Calculations on AlNbO$_{4}$ (aluminum orthoniobate) in #15 with LDA yield a calculated VBM–CBM gap of 2.64 eV.
Calculations on ZnO (zinc monoxide) (ε$_{biax}$ = -1.5% in the (0001) plane) with PET-MAD-S 1.6 (machine-learned potential) yield a strain energy per atom of 3.766 meV atom⁻¹ and a mean in-plane stress σ$_{∥}$ (positive = tensile) of -3.436 GPa.
Calculations on alpha-cristobalite SiO2 in P41212 with PBE0@PBE yield a calculated lowest direct band-gap energy E$_{dir}$ of 8.171 eV. When SiO2 (P42/mnm) is measured, the optical gap is 8.75 eV (single crystal, 290 K, optical absorption threshold).
With LDA, we obtain for rocksalt sodium bromide in #225 (P = 2 GPa) (remark: without LO-TO splitting) a top zone-centre optical mode of 181 1/cm. In the lab, NaBr (Fm-3m) shows a highest zone-centre phonon of 135 cm⁻¹ (film, far-infrared transmission).
With PBEsol, we obtain for AlB2-type tantalum diboride an electron mean free path (EMFP) at 300 K of 6.642 nm.
Calculations on ScInN$_{2}$ in #115 with PBEsol yield a density of 5.283 g cm⁻³, an average nearest-neighbor distance ⟨d$_{NN}$⟩ of 2.107 angstrom, a lattice parameter along the a axis of 3.493 angstrom, a c-axis lattice parameter of 4.836 angstrom and an average of the 4 shortest interatomic distances from the Sc site of 2.088 angstrom.
With PBEsol, we obtain for BeCdZnTe3 in P3m1 a density of 5.642 g cm⁻³, an average nearest-neighbor distance ⟨d$_{NN}$⟩ of 2.562 angstrom, a lattice parameter along the a axis of 4.270 angstrom, a c-axis lattice parameter of 10.62 angstrom and an average of the 4 shortest interatomic distances from the Be site of 2.527 angstrom.
With r2SCAN, we obtain for B1 strontium monoselenide (ε$_{biax}$ = +3% in the (001) plane) an atomic volume of 32.5 Å3/atom. In experiments on unstrained SrSe (Fm-3m), the volume is 30.23 Å³/atom (diffraction).